Computed values

Crystal & Space group & System & Method & Remark & Result & expt. \\
\hline
Sn3SSe5 & P3m1 & -4.5% uniaxial strain along [0001], other dimensions held & PBE+D3(BJ) & - & nearest-neighbor distance averaged over all atoms 2.691 Å; min. Se–1NN distance 2.707 Å; maximum distance from Se to its first-shell neighbors 2.714 Å & - \\
ScInNb$_{2}$O$_{8}$ & No. 3 & applied [001]–[010] shear of +4.5% & PBEsol & - & nearest-neighbor distance averaged over all atoms 1.943 Å; min. Sc–1NN distance 2.046 Å; maximum distance from Sc to its first-shell neighbors 2.255 Å & - \\
TiMo2VTe8 & Pm & - & PBE+D3(BJ) & - & mean atomic volume 24.0 Å³/atom & - \\
Cu$_{4}$Sc$_{3}$GaO$_{8}$ & No. 164 & - & MACE-MPA-0 (machine-learned potential) & - & enthalpy of formation -2.24 eV/atom & - \\
ordered Cd$_{0.5}$Zn$_{0.5}$Te & No. 156 & - & PBE & - & lowest ω$_{opt}$(Γ) (< 0 if imaginary) 31.48 cm⁻¹ & - \\
ordered Ge$_{0.375}$Si$_{0.625}$ & No. 156 & - & LDA & - & mean atomic volume 20.8 Å³/atom & - \\
HfSiO$_{4}$ (hafnium silicate) & No. 166 & - & PBE & - & effective mass of electrons 0.65 m_e & - \\
ScCd$_{2}$SbO$_{6}$ & No. 225 & - & PBE & - & mean atomic volume 13.0 Å³/atom & - \\
CsCl-type MnPd & - & - & r²SCAN & - & mean atomic volume 15.0 Å³/atom & volume = 15.63 Å³/atom (diffraction) \\
delta-yttrium dihydride & - & - & TPSS & - & electronic DOS in a window of about ±0.2 eV centered on the Fermi energy 0.223 states/eV per atom; mean carrier speed at the Fermi energy 6.505 10⁵ m/s & - \\
ordered PtGe$_{0.125}$Si$_{0.875}$ & No. 6 & ε_[001] = -1%, uniaxial & PBEsol & - & lattice parameter a 5.953 Å; lattice constant b 3.629 Å; c-axis length 11.11 Å; theoretical density 12.66 g/cm3; nearest-neighbor distance averaged over all atoms 2.420 Å; min. Ge–1NN distance 2.495 Å & - \\
PtNiCu$_{2}$ & No. 12 & pressure: 3 GPa & PBE & - & lowest ω$_{opt}$(Γ) (< 0 if imaginary) 109.2 cm⁻¹ & - \\
Zr$_{2}$Cr$_{2}$WRe & No. 12 & - & PBEsol & without LO-TO splitting & top zone-centre optical mode 333 cm⁻¹ & - \\
CuCd4As3 & P-6m2 & at 1.5 GPa & PBE+D3(BJ) & - & electronic DOS in a window of about ±0.2 eV centered on the Fermi energy 0.315 states/eV per atom & - \\
SnPb3Ge4 & P-43m & - & MACE-MPA-0 (machine-learned potential) & - & isotropic aggregate V$_{P}$ 2.678 km s⁻¹; isotropic aggregate V$_{S}$ 1.363 km s⁻¹; θ$_{D}$^el 144.3 K & - \\
Li$_{6}$ZnO$_{4}$ & No. 137 & - & mBJ & - & calculated energy band gap 5.61 eV & - \\